At the r2SCAN+rVV10 level, BeCaSi (space group P-6m2) shows a formation energy of -0.38 eV/atom.
At the HSE06 hybrid DFT level, ScY3O6 (space group R-3) shows a HSE06 BTE lattice thermal conductivity κL in the best-conducting direction at 300 K of 12.59 W/(m·K).
At the G₀W₀@r2SCAN level, ZnHgAg (space group I4mm) shows a hot-electron lifetime at 2 eV (G0W0) of 17.2 fs, a λ_IMFP of electrons at an energy of 2 eV (G0W0) of 22.5 nm, a λ_IMFP of electrons at an energy of 5 eV (G0W0) of 5.1 nm, a τh at 2 eV (G₀W₀) of 14.5 fs and a G0W0 hole inelastic mean free path at 2 eV of 18.4 nm.
According to HSE06 hybrid DFT, chalcopyrite zinc germanium arsenide (space group I-42d) (temperature: 300) has a HSE06 BTE lattice thermal conductivity κL in the best-conducting direction at 300 K of 20.01 W/(m·K), a directionally averaged lattice thermal conductivity κL of the isotopically pure crystal at 300 K from the HSE06 phonon BTE of 19.90 W/(m·K), a proportion of heat-carrying phonon scattering due to 4-phonon interactions at 300 K (Peierls-Boltzmann equation, HSE06 hybrid functional) of 8.3 %, a phonon mean free path at which the normalized cumulative κL reaches 0.5 (BTE with HSE06, T = 300 K) of 232.1 nm, a κ_lat (a axis, 300 K, HSE06 BTE) of 19.02 W/(m·K) and a BTE-calculated LTC along the b axis at 300 K using HSE06 of 19.02 W/(m·K). In the lab, it shows a thermal conductivity of 0.11 W/(cm K) (300 K).
At the r2SCAN meta-GGA level, BiGa4Sb3 (space group P-43m) shows a net magnetic moment μ of 0.00 μB/atom.
According to r2SCAN meta-GGA, ZrScN2 (space group R-3m) has an average volume per atom of 11.7 Å3/atom.
At the Boltzmann equation in PET-OMat, on a structure that the potential relaxed and DFT didn't level, Al2FeP3O12 (space group R-3c) (temperature: 300) shows a κC/(κP + κC) at 300 K (phonon BTE, ML potential) of 11.19 %, a fraction of the scattering of heat-carrying phonons arising from four-phonon (4ph) processes at 300 K in a Boltzmann transport calculation with a machine learning interatomic potential (MLIP) of 5.1 %, a phonon mean free path at 50% cumulative lattice thermal conductivity at 300 K (BTE, machine-learning potential) of 48.7 nm, a lattice thermal conductivity along the a axis at 300 K from the Boltzmann transport equation with a machine learning interatomic potential of 6.33 W/(m·K), a lattice thermal conductivity along the b axis at 300 K from the Boltzmann transport equation with a machine-learning potential of 6.33 W/(m·K) and a c-axis lattice thermal conductivity at 300 K from the Boltzmann transport equation with a machine-learned potential of 5.85 W/(m·K).
At the r2SCAN+U with the gap of HSE06, with independent particles level, NiCu2O4 (space group C2/c) shows an extinction coefficient κ of the film at a wavelength of 193 nm of 1.02 and a real part of the film's complex refractive index at 193 nm of 1.36.
According to HSE06 hybrid DFT, TaON (space group Pca21) has a calculated direct gap Eg^dir of 2.92 eV. When TaON (C2/m) is measured, the smallest direct gap is 2.59 eV (powder, optical).
According to r2SCAN+U, CrBe11O12 (space group P42/mmc) has a largest atom-resolved magnetic moment of 2.75 Bohr magnetons, a saturation magnetization of 0.00 T and a min(E_non-FM) − EFM of -519 meV per magnetic atom.
According to the bands' velocities (r2SCAN, with PBEsol's spin-orbit correction), Sc3As2Te (space group P63/mmc) (spin-orbit: if heavy) has a plasma frequency (r2SCAN, with any SOC correction) of 2.90 eV.
According to r2SCAN+rVV10, BaLiSb (space group P63/mmc) has an average volume per atom of 31.7 Å3/atom. Experiment gives it a volume of 31.22 Å³/atom (293 K, diffraction).
At the r2SCAN+U level, ferrous oxide (space group C2/c) shows an average volume per atom of 10.3 Å3/atom. Measurements on FeO (R-3m) find a volume of 10.07 Å³/atom (8 K, diffraction).
At the r2SCAN+rVV10 level, In10Li5As (space group P4/mmm) shows a ρ of 6.04 g/cm3, a signed distance to the hull of all other phases (positive above) of 80 meV atom⁻¹, a cohesive energy of the solid of 2.58 eV/atom and a Fermi-level density of states of 0.35 per eV per atom.
At the r2SCAN+rVV10 level, Mo3Si4O8S6 (space group P-62m) shows a ρ of 3.58 g/cm3 and a cohesive energy of the solid of 5.87 eV/atom.
At the HSE06 hybrid DFT level, N2H8K10NaZn6RhF28 (space group P1) shows a calculated direct gap Eg^dir of 4.59 eV and a calculated band gap with SOC of 4.50 eV.